r²SCAN predicts that intermetallic La₃In₂ (Immm) has a lattice parameter along the a axis of 5.327 Å, a b of 7.407 Å, a c lattice constant of 8.193 Å, a mass per unit volume of 6.639 g cm⁻³, an average distance from each atom to its closest neighbor of 3.134 Å and an average bond length from In to its 9 closest atoms of 3.371 Å.

r²SCAN predicts that Ba₂LuBiO₆ (barium lutetium bismuth oxide) (R3̄) has a lattice parameter along the a axis of 6.038 Å, a c lattice constant of 14.72 Å, a mass per unit volume of 8.086 g cm⁻³ and an average distance from each atom to its closest neighbor of 2.250 Å.

r²SCAN predicts that SrCaO₂ (strontium calcium oxide) (P4/mmm) has a lattice parameter along the a axis of 3.534 Å, a c lattice constant of 4.993 Å, a mass per unit volume of 4.253 g cm⁻³, an average distance from each atom to its closest neighbor of 2.497 Å and an average bond length from Ca to its 6 closest atoms of 2.498 Å.

GGA-PBEsol predicts that Mg₂AsP₇ (P1) has a lattice parameter along the a axis of 5.103 Å, a b of 5.163 Å, a c lattice constant of 7.592 Å, a mass per unit volume of 2.858 g cm⁻³ and an average distance from each atom to its closest neighbor of 2.279 Å.

r²SCAN gives macedonite (lead titanium oxide) a lattice parameter along the a axis of 3.868 Å, a mass per unit volume of 7.721 g cm⁻³, an average distance from each atom to its closest neighbor of 1.995 Å, a minimum distance from Pb to its nearest neighbors of 2.497 Å and a longest Pb–X distance (X = first-shell neighbor) of 2.802 Å. As measured, it has a = 3.896, c = 4.144 Å (tetragonal perovskite, 298 K) and a density of 7.9 g/cm³ (single crystal).

r²SCAN predicts that BaBe₂N₂ (barium beryllium nitride) (I4/mcm) has a lattice parameter along the a axis of 5.645 Å, a c lattice constant of 8.433 Å, a mass per unit volume of 4.532 g cm⁻³ and an average distance from each atom to its closest neighbor of 1.906 Å. Measurements on BaBe2N2 (I4/mcm) find a = 5.665, c = 8.394 Å (powder, Rietveld refinement).

r²SCAN gives RbKAu2SeS (Amm2) a lattice parameter along the a axis of 6.720 Å, a b of 6.613 Å, a c lattice constant of 8.200 Å, a mass per unit volume of 5.738 g cm⁻³, an average distance from each atom to its closest neighbor of 2.685 Å and a minimum distance from S to its nearest neighbors of 2.319 Å.

r²SCAN predicts that MoSi2C3 (P63mc) has a lattice parameter along the a axis of 3.097 Å, a c lattice constant of 16.15 Å, a mass per unit volume of 4.659 g cm⁻³ and an average distance from each atom to its closest neighbor of 1.909 Å.

r²SCAN predicts that RbLiTiF6 (P312) has a lattice parameter along the a axis of 5.218 Å, a c lattice constant of 6.059 Å, a mass per unit volume of 2.955 g cm⁻³ and an average distance from each atom to its closest neighbor of 1.994 Å.

r²SCAN gives intermetallic CaAu₂In (P4/mmm) a lattice parameter along the a axis of 4.751 Å, a c lattice constant of 3.821 Å, a mass per unit volume of 10.57 g cm⁻³ and an average distance from each atom to its closest neighbor of 3.048 Å.

HSE predicts that InGa₂AlSb₂As₂ (Cm) (-3% uniaxial strain along [001]) has a lattice parameter along the a axis of 14.13 Å, a b of 4.308 Å, a c lattice constant of 7.170 Å, a mass per unit volume of 5.217 g cm⁻³, an average distance from each atom to its closest neighbor of 2.520 Å and a minimum distance from Al to its nearest neighbors of 2.458 Å.

r²SCAN predicts that Ga₃Al₂N₅ (gallium aluminum nitride) (I4̄m2) has a lattice parameter along the a axis of 3.150 Å, a c lattice constant of 22.21 Å, a mass per unit volume of 5.023 g cm⁻³, an average distance from each atom to its closest neighbor of 1.920 Å, a minimum distance from Ga to its nearest neighbors of 1.944 Å and a longest Ga–X distance (X = first-shell neighbor) of 1.951 Å.